Calculated properties

Al₃WN₄ (P2/m) was studied in PET-OMat-S (machine-learned potential), where its arithmetic mean of the Voigt and Reuss shear moduli equals 127.4 GPa and its Young's modulus (Voigt–Reuss–Hill average) equals 327.5 GPa.
Mn₃Cd₂O₈ (C2/m) (under biaxial strain of +3% in the (010) plane) was studied in PET-OMat-S (machine-learned potential), where its volume equals 12.4 Å³ per atom. Measurements on unstrained Mn3Cd2O8 (C2/m) find a volume of 11.22 Å³/atom (diffraction).
Within revPBE, NiCdIn8 (C222) is found to have a computed VBM–CBM gap of 0.00 eV.
Within optB88-vdW, AlGaSc₂O₆ (Cm) (uniaxial strain ε = -0.75% along [100]) is found to have a conduction-band effective mass of 0.60 m_e.
Within DFT-PBEsol, Cr (Im-3m) (at 9 gigapascals) is found to have a lattice parameter a of 2.788 Å, a volumetric mass density of 7.968 g/cm^3, a mean nearest-neighbour (NN) spacing of 2.415 Å, a shortest center-to-vertex distance in the Cr coordination polyhedron of 2.415 Å, a maximum first-shell Cr–neighbour separation r_max of 2.415 Å and a change in cell volume of -2.934 %. Experiment gives Cr (bcc, Im-3m) at ambient pressure a = 2.885 Å and a density of 7.1 g/cm³.
Within DFT-PBE, CoTi (Pm-3m) (remark: doubtful) is found to have a net spin moment of 0.44 Bohr magnetons per atom.
Ta3W3C5 (Cm) was studied in DFT-PBEsol, where its DOS within ~0.4 eV of EF equals 0.392 states/eV per atom.
Within DFT-PBE, Bi₄InGa₃ (Cm) is found to have a volumetric mass density of 6.853 g/cm^3, a mean nearest-neighbour (NN) spacing of 2.811 Å, a lattice parameter a of 17.17 Å, a unit-cell edge length b of 4.618 Å, a unit cell dimension c of 8.006 Å and a β angle of the conventional unit cell of 117.7 deg.
Within DFT (LDA), PbSiCSn (P3m1) is found to have a formation energy of 0.38 eV/atom.
Within MACE-MPA-0 (machine-learned potential), NiCu₅Ti₄ (P4/mmm) is found to have a second-order elastic constant C11 of 132.9 GPa, a second-order elastic constant C12 of 137.9 GPa, a second-order elastic constant C13 of 116.4 GPa, a second-order elastic constant C33 of 131.6 GPa and a second-order elastic constant C44 of 67.49 GPa.
Within BLYP, V₂CdO₆ (C2/m) is found to have a volume of 15.1 Å³ per atom.
TiCoCuO₄ (Imma) (under biaxial strain of -1% in the (001) plane) was studied in DFT-PBEsol, where its lattice parameter a equals 5.742 Å, its unit-cell edge length b equals 5.856 Å, its unit cell dimension c equals 8.145 Å, its volumetric mass density equals 5.683 g/cm^3, its mean nearest-neighbour (NN) spacing equals 1.937 Å and its shortest center-to-vertex distance in the Ti coordination polyhedron equals 1.971 Å.
Within DFT (LDA), Sb₂S₃ (C2/m) is found to have a computed minimum direct band gap of 0.423 eV. In the lab, Sb2S3 (Pnma) shows a smallest direct gap of 1.72 eV (single crystal, direct, optical absorption).
NbPb₂ScO₆ (Amm2) (under biaxial strain of -1.5% in the (001) plane) was studied in DFT-r2SCAN, where its computed VBM–CBM gap equals 3.09 eV. When unstrained NbPb2ScO6 (alloy, Pm-3m) is measured, the band gap is 3.2 eV (optical absorption edge).
Within HSE06@PBE, Zn₂SSe (P3m1) (under biaxial strain of +3% in the (0001) plane) is found to have a computed minimum direct band gap of 2.484 eV.
Zr2TaNbN4 (P-6m2) was studied in DFT-r2SCAN (remark: doubtful: it includes the strain energy of another functional's geometry), where its formation energy equals -1.57 eV/atom.